hybrid DFT (HSE06) predicts that orthorhombic NiNb2 (#69) has a calculated Eg of 0.0 eV.

hybrid DFT (HSE06) gives monoclinic AlGa2B3N2P4 (#8) (under biaxial strain of +0.75% in the (001) plane) a calculated Eg of 1.1 eV.

DFT (LDA) predicts that tetragonal Al2Pt5Gd (#139) has a calculated Eg of 0.0 eV.

HISS predicts that MgIn3 (I4/mmm) (on the lattice of TiIn3) has a calculated Eg of 0.0 eV.

HSE12s predicts that Ge3SiO8 (P2/m) has a calculated Eg of 4.9 eV.

DFT (PBEsol) predicts that orthorhombic AlCuMo3Nb3 (#25) has a calculated Eg of 0.0 eV.

GW (G0W0 from HSE06) predicts that rhombohedral HgSnCs2Br6 (#148) (under biaxial strain of +1.2% in the (0001) plane) has a calculated Eg of 1.4 eV.

r²SCAN+rVV10 gives tetragonal CoAuP (#129) a calculated Eg of 0.0 eV.

hybrid DFT (HSE06) gives BaCaAu2P2 (C2/m) a calculated Eg of 0.0 eV.

DFT (r2SCAN) predicts that Ba3CaTe4 (Cmmm) (-1% biaxial strain in the (001) plane) has a calculated Eg of 1.9 eV.

hybrid DFT (HSE06) gives rhombohedral In3B2P2Sb3 (#160) a calculated Eg of 0.0 eV.

DFT (r2SCAN) gives WP2 (Cmc21) (+1% biaxial strain in the (100) plane) a calculated Eg of 0.0 eV. As measured, unstrained WP2 (Cmc21) has a band gap of 0 eV (a metal, no gap).

hybrid DFT (HSE06) gives orthorhombic PdZrTiMg (#35) a calculated Eg of 0.0 eV.

r²SCANh gives Zr2SiGeO8 (I-4m2) a calculated Eg of 6.2 eV.

hybrid DFT (HSE06) gives Mg5ZnSSe2Te3 (Pm) a calculated Eg of 2.5 eV.

HISS+SOC predicts that 1T-silicon ditelluride (#164) (uniaxially strained by +2% along [11-20]) has a calculated Eg of 0.0 eV.

hybrid DFT (HSE06) gives tetragonal HfLaNaO4 (#129) a calculated Eg of 4.9 eV.

hybrid DFT (HSE06) gives tetragonal SiGe (#95) (uniaxially strained by +2.4% along [001]) a calculated Eg of 0.9 eV. In experiments on Si0.5Ge0.5 (alloy, amorphous), the optical gap is 1.43 eV (film, hydrogenated a-Si,Ge:H, about 50 at.% Ge, magnetron sputtered, Tauc plot).

HSE12s predicts that wurtzite beryllium sulfide (#186) has a calculated Eg of 4.6 eV. Experiment gives BeS (F-43m) a band gap of 5.5 eV.

GLLB-SC gives HfO2 (P42/nmc) a calculated Eg of 7.8 eV. As measured, HfO2 (amorphous) has a band gap of 5.7 eV (electron energy loss spectroscopy).

DFT (r2SCAN) gives cubic Zn2LiRu (#225) a calculated Eg of 0.0 eV.

HSEsol gives YGaV2O8 (I-4) a calculated Eg of 3.3 eV.

HSE12 gives CaTiCu2 (P4/mmm) a calculated Eg of 0.0 eV.

HSEsol+SOC gives NbNiSi (I4/mmm) a calculated Eg of 0.0 eV.